ScInAlN3 (space group No. 156)
functional: MACE-MPA-0 (machine-learned potential)
V/N: 11 Å^3/atom

CsGa7 (space group R-3m), +2% uniaxial strain along [0001]
functional: PBEsol
V/N: 23 Å^3/atom
measured: unstrained CsGa7 (R-3m): volume 22.97 Å³/atom (diffraction)

AuGa3 (space group No. 223)
functional: PBEsol
V/N: 18 Å^3/atom

BST50 (space group No. 6)
functional: rigid-ion Morse (force field)
remark: doubtful
V/N: 12 Å^3/atom

YLi2B2C (space group No. 139)
functional: AM05
V/N: 13 Å^3/atom

chromium niobate (space group No. 119), biaxially strained by +1% in the (110) plane
functional: SevenNet-l3i5 (machine-learned potential)
V/N: 13 Å^3/atom

PdNiAs (space group P-62m), +3.6% uniaxial strain along [11-20]
functional: AM05
V/N: 14 Å^3/atom

TaW (space group No. 65), -4.5% [010] uniaxial strain
functional: PBEsol
V/N: 16 Å^3/atom

B1 strontium telluride, biaxially strained by -1.6% in the (001) plane
functional: MACE-MPA-0 (machine-learned potential)
V/N: 37 Å^3/atom

CuSnO2 (space group No. 129)
functional: LDA
V/N: 14 Å^3/atom

Pb2SbNbO6 (space group Pmm2)
functional: MACE-MPA-0 (machine-learned potential)
V/N: 17 Å^3/atom

AlB2N3 (space group No. 9)
functional: LDA
V/N: 9 Å^3/atom

Cs2InPBr6 (space group P4/mmm)
functional: PBEsol
V/N: 33 Å^3/atom

La2NCl3 (space group No. 72)
functional: PET-MAD-S 1.6 (machine-learned potential)
V/N: 25 Å^3/atom

NbN (space group Fm-3m)
functional: PBE
V/N: 11 Å^3/atom
measured: volume 10.50 Å³/atom (diffraction)

Al3As2Sb (space group I-4m2)
functional: PET-MAD-S 1.6 (machine-learned potential)
V/N: 25 Å^3/atom